Compound & Symmetry & System & Method & Remark & Result & lab value \\
\hline
BrCl$_{2}$CsSn & Cm & - & PBEsol+D3 & - & enthalpy of formation -1.80 eV per atom & - \\
SrIr2Ge2 & I4/mmm & - & DFT-r2SCAN & - & volume per atom 19.0 Å3/atom & - \\
PdPt$_{2}$Si & Fmmm & - & DFT-PBEsol & - & electronic DOS in a window of about ±0.4 eV centered on the Fermi energy 0.357 states/eV per atom; highest Gamma-point phonon wavenumber of the calculated cell 372.5 cm^-1 & - \\
Hf2TiMoN4 & P2/m & - & DFT-r2SCAN & - & enthalpy of formation -1.51 eV per atom & - \\
ClF$_{5}$Sn$_{2}$ & I4mm & with the lattice vectors of Pb$_{2}$ClF$_{5}$ & GW (G₀W₀@r2SCAN) & - & calculated energy band gap 5.41 eV & - \\
8H-CSi & - & - & r2SCAN+D3(BJ)-ATM & - & total (electronic + ionic) dielectric constant 9.9 & CSi (phase not stated): static permittivity 10 (labelled high frequency) \\
CuGa$_{7}$ & Fm$\bar{3}$m & with the lattice vectors of AgGa$_{7}$ & DFT (LDA) & - & electronic DOS in a window of about ±0.2 eV centered on the Fermi energy 0.331 states/eV per atom & - \\
FeZn & Pm$\bar{3}$m & - & SevenNet-0 (machine-learned potential) & doubtful: the cell is unstable against strain in DFT & c$_{11}$ 83.50 GPa; c$_{12}$ 100.4 GPa; c$_{44}$ 75.75 GPa & - \\
AlSb & F-43m & - & PET-OMat-S (machine-learned potential) & - & volume per atom 30.2 Å3/atom & volume 28.86 Å³/atom (diffraction) \\
YMn2Ga2C & P4/mmm & -2% uniaxial strain along [100] & DFT-r2SCAN & - & volume per atom 14.8 Å3/atom & - \\
STeW & P$\bar{6}$m2 & - & r2SCAN+D3(BJ) & without LO-TO splitting & maximum zone-center phonon frequency (no LO-TO splitting) 410 cm^-1 & - \\
Cd$_{3}$Te$_{4}$Zn & Amm2 & - & DFT-r2SCAN & - & enthalpy of formation -0.55 eV per atom & - \\
CuAu-ordered AlCuS$_{2}$ & - & - & DFT-r2SCAN & - & G$_{VRH}$ 38.17 GPa; Young's modulus (Voigt–Reuss–Hill average) 100.4 GPa; c$_{11}$ 160.3 GPa; c$_{12}$ 45.48 GPa; c$_{13}$ 72.15 GPa & - \\
As$_{4}$SbSc$_{5}$ & Immm & - & DFT-PBEsol & - & volume per atom 20.7 Å3/atom & - \\
HfLaO$_{6}$Ta & P4$_{2}$nm & - & DFT-r2SCAN & - & hole eff. mass (directional harmonic avg.) 4.397 mₑ & - \\
AgRhS$_{2}$ & R3m & - & DFT-HSE06 & - & volume per atom 18.1 Å3/atom & - \\